Simulation summary

| Crystal | Symmetry | System | Theory | Remark | Mean atomic volume [Å³ per atom] | measured |
|---|---|---|---|---|---|---|
| Zr0.75La0.25Ge | Pnma | random alloy | r²SCAN | - | 21 | - |
| BaMnC | P4/nmm | - | r2SCAN+rVV10 | - | 20 | - |
| CaMo$_{x}$Se$_{1-x}$O$_{4}$ (x = 0.5) | I4$_{1}$/a | random mixed crystal | r²SCAN | - | 13 | - |
| Y$_{5}$IrRhIn$_{4}$ | Pbam | random mixed crystal | r²SCAN | - | 24 | - |
| Mg$_{x}$Sn$_{1-x}$O (x = 0.938) | Fm-3m | random mixed crystal | r²SCAN | - | 10 | - |
| (In$_{x}$Al$_{1-x}$)$_{2}$O$_{3}$ (x = 0.375) | R-3c | random mixed crystal | r²SCAN | - | 10 | - |
| PaOI2 | R3m | - | r2SCAN+rVV10 | - | 27 | - |
| LaFe$_{2}$AsN | Cmcm | - | r²SCAN | - | 15 | - |
| Ti0.5Zr1.5InN | P63/mmc | random alloy | r²SCAN | - | 17 | - |
| AuO | C2/m | - | r2SCAN+rVV10 | - | 15 | - |
| chalcopyrite CuInS2 | I-42d | - | r²SCAN | - | 21 | volume 21.20 Å³/atom (diffraction) |
| SrLaRh | R-3m | - | r2SCAN+rVV10 | - | 35 | - |
| Mg$_{2}$VBr$_{6}$ | P-31m | - | r2SCAN+U+rVV10 | - | 26 | - |
| cubic double perovskite Ba$_{2}$CaOsO$_{6}$ | - | - | r²SCAN | - | 15 | volume 14.60 Å³/atom (diffraction) |
| Ba$_{3}$Sr$_{4}$(BO$_{3}$)$_{3}$F$_{5}$ | P6$_{3}$mc | - | r²SCAN | - | 15 | volume 14.86 Å³/atom (293 K, diffraction) |
| (Cu$_{x}$P$_{1-x}$)$_{2}$O (x = 0.625) | Pn-3m | random mixed crystal | r²SCAN | The cell didn't keep the structure that is given, since its atoms moved up to 3.6 Å from their sites and it was strained by 7%, so its values are those of a distorted form | 14 | - |
| Gd$_{2}$Ti$_{0.5}$Sn$_{1.5}$O$_{7}$ | Fd-3m | random mixed crystal | r²SCAN | - | 13 | - |
| NaCaAlF6 | P321 | - | r²SCAN | - | 13 | volume 12.95 Å³/atom (diffraction) |
| YPSe$_{2}$S$_{2}$ | P-1 | - | r2SCAN+rVV10 | - | 25 | - |
| Sr$_{x}$Ba$_{1-x}$Gd$_{2}$O$_{4}$ (x = 0.875) | Pnma | random mixed crystal | r²SCAN | - | 15 | - |
| Ta$_{2}$B$_{0.75}$Co$_{0.25}$ | I4/mcm | random mixed crystal | r²SCAN | - | 14 | - |
| NaAgCl$_{4}$ | P2$_{1}$/c | - | r2SCAN+rVV10 | - | 24 | - |
| HfNb$_{2}$C$_{2}$ | Immm | - | r²SCAN | - | 14 | - |
| Bi$_{2}$Se$_{2}$S | R-3m | - | r2SCAN+rVV10 | - | 28 | - |